First-principles data

At the hybrid DFT (HSE06) level, La3Ti3Al2C2 (space group Fmmm, #69) shows a volume of 20.8 Å³/atom.
According to PET-MAD-S 1.6 (machine-learned potential), KZrF5 (space group Immm, #71) (-1% biaxial strain in the (001) plane) has a volume of 19.7 Å³/atom. Measurements on unstrained KZrF5 (P-1) find a volume of 13.64 Å³/atom (293 K, diffraction).
According to r2SCAN+D3(BJ), Ca3MgO4 (space group Cmmm, #65) has a volume of 12.5 Å³/atom.
According to PET-MAD-S 1.6 (machine-learned potential), Al4GaP4As (space group Imm2, #44) has a volume of 20.9 Å³/atom.
At the DFT (r2SCAN) level, NbAlN2 (space group P3m1, #156) shows a volume of 12.0 Å³/atom.
At the MS0 level, CaRhNi (space group Imma, #74) shows a volume of 16.3 Å³/atom.
According to DFT (LDA), Cu3BiS4 (space group P-43m) has a volume of 19.2 Å³/atom.
At the PET-MAD-S 1.6+D3(BJ) (machine-learned potential) level, B4N3P (space group Pm, #6) shows a volume of 7.3 Å³/atom.